a hybrid's calculation of manganese's light (HSE06 ΔSCF on r2SCAN+U's structure, scaled to measurement) run on Ba4Ga2TiTeO12 (space group C2/m), ion: Mn4+ finished: energy of Mn⁴⁺'s ²E line = 1.77 eV